* CsMnSb [P4/nmm, no. 129]: DFT-PBEsol crystal density 5.381 g/cm^3, average nearest-neighbor distance ⟨dNN⟩ 3.036 Å, a-axis length 4.585 Å, lattice constant c 9.091 Å, mean distance between the cesium site and the 18 closest atoms 4.152 Å; vs measured: a = 4.762 Å (powder, 10 K, neutron diffraction)
* Ba2CoUO6 [Fm-3m, no. 225]: DFT-PBEsol crystal density 7.843 g/cm^3, average nearest-neighbor distance ⟨dNN⟩ 2.229 Å, a-axis length 8.269 Å, mean distance between the cobalt site and the 6 closest atoms 2.051 Å; vs measured: a = 8.374 Å (experimental value quoted from Galasso)
* ordered InP0.375Sb0.625 [Cm, no. 8], ordered, space group Cm, 46% unlike pairs: DFT (r2SCAN) crystal density 5.344 g/cm^3, average nearest-neighbor distance ⟨dNN⟩ 2.663 Å, a-axis length 14.82 Å, length of lattice vector b 4.463 Å, lattice constant c 15.46 Å, lattice angle β of the conventional cell 100.1 °
* Cu2CdSnSeTe3 [P1, no. 1]: DFT (r2SCAN) crystal density 5.911 g/cm^3, average nearest-neighbor distance ⟨dNN⟩ 2.559 Å, a-axis length 7.463 Å, length of lattice vector b 7.487 Å, lattice constant c 8.708 Å
* La2Rh4FeP3 [P-4m2, no. 115]: DFT (r2SCAN) crystal density 8.198 g/cm^3, average nearest-neighbor distance ⟨dNN⟩ 2.552 Å, a-axis length 4.135 Å, lattice constant c 9.932 Å, P-site bond distance averaged over the first neighbor shell 2.437 Å
* CuNb [Pm-3m, no. 221]: DFT-PBEsol crystal density 8.811 g/cm^3, average nearest-neighbor distance ⟨dNN⟩ 2.675 Å, a-axis length 3.089 Å, mean distance between the niobium site and the 8 closest atoms 2.675 Å
* V3HfCN3 [P4/mmm, no. 123]: DFT (r2SCAN) crystal density 8.088 g/cm^3, average nearest-neighbor distance ⟨dNN⟩ 2.135 Å, a-axis length 4.270 Å, lattice constant c 4.339 Å, mean distance between the vanadium site and the 6 closest atoms 2.147 Å
* Sc2Ti6N [Fm-3m], +1.5% uniaxial strain along [001]: DFT (r2SCAN) crystal density 4.269 g/cm^3, average nearest-neighbor distance ⟨dNN⟩ 2.333 Å, smallest first-neighbour distance of titanium 2.140 Å, distance from Ti to its farthest first-shell neighbor 2.177 Å, mean ε_trans -0.626 %
* NaScTe2 [P6_3/mmc, no. 194]: DFT-PBEsol crystal density 4.714 g/cm^3, average nearest-neighbor distance ⟨dNN⟩ 2.991 Å, a-axis length 4.161 Å, lattice constant c 15.18 Å, mean distance between the sodium site and the 6 closest atoms 3.222 Å
* Ca3NiTiO6 [R-3c, no. 167]: DFT (r2SCAN) crystal density 4.080 g/cm^3, average nearest-neighbor distance ⟨dNN⟩ 2.073 Å, a-axis length 9.276 Å, lattice constant c 10.58 Å, mean distance between the titanium site and the 6 closest atoms 1.956 Å
* LaPdPtGe2 [F222, no. 22], F222-ordered: DFT (r2SCAN) crystal density 9.946 g/cm^3, average nearest-neighbor distance ⟨dNN⟩ 2.684 Å, a-axis length 6.203 Å, length of lattice vector b 10.11 Å, lattice constant c 18.72 Å
* Hf4Ta4MnFe7 [P-43m]: DFT-PBEsol crystal density 13.66 g/cm^3, average nearest-neighbor distance ⟨dNN⟩ 2.645 Å, a-axis length 6.118 Å, mean distance between the iron site and the 8 closest atoms 2.649 Å
* AgSc2AlO5 [P3m1]: r2SCAN+rVV10 crystal density 4.745 g/cm^3, average nearest-neighbor distance ⟨dNN⟩ 2.049 Å, a-axis length 3.108 Å, lattice constant c 12.75 Å, mean distance between the silver site and the 3 closest atoms 2.366 Å
* Cu2ZnGaTe4 [C2, no. 5]: DFT (r2SCAN) crystal density 5.951 g/cm^3, average nearest-neighbor distance ⟨dNN⟩ 2.574 Å
* CaAgCl6 [R-3m]: DFT (r2SCAN) crystal density 2.697 g/cm^3, average nearest-neighbor distance ⟨dNN⟩ 2.496 Å, a-axis length 10.54 Å, lattice constant c 6.920 Å, mean distance between the calcium site and the 6 closest atoms 2.772 Å
* Ba2Bi2O7 [C2/m, no. 12]: DFT (r2SCAN) crystal density 5.598 g/cm^3, average nearest-neighbor distance ⟨dNN⟩ 2.111 Å, a-axis length 7.340 Å, length of lattice vector b 11.43 Å, lattice constant c 5.849 Å, lattice angle β of the conventional cell 103.4 °